First-principles data

Compound & Symmetry & System & Functional & V/N [Å^3/atom] & experiment \\
\hline
LaScAl$_2$O$_6$ & Imm2, #44 & pressurized to 1.5 GPa & DFT-PBEsol & 10 & - \\
platinum dibismuthide & P31m, #157 & - & DFT (LDA) & 25 & PtBi2 (Pa-3): volume 25.08 Å³/atom (diffraction) \\
Al2PAs & P-4m2 & - & DFT (r2SCAN) & 22 & - \\
TiSn$_2$S$_2$Se$_4$ & P3m1, #156 & -1% axial strain in the [11$\bar{2}$0] direction & PBE+D3(BJ) & 23 & - \\
Ge2As2Te5 & P-3m1 & +3% uniaxial strain along [11-20] & DFT (LDA) & 26 & - \\
LiYZn4Ge4 & P4mm & - & DFT-PBEsol & 18 & - \\
magnesium monosulfide & P6$_3$mc, #186 & - & DFT-PBEsol & 23 & MgS (Fm-3m): volume 17.61 Å³/atom (diffraction) \\
cubic germanium(II) selenide & - & - & DFT-PBEsol & 21 & GeSe (Pnma): volume 22.91 Å³/atom (diffraction) \\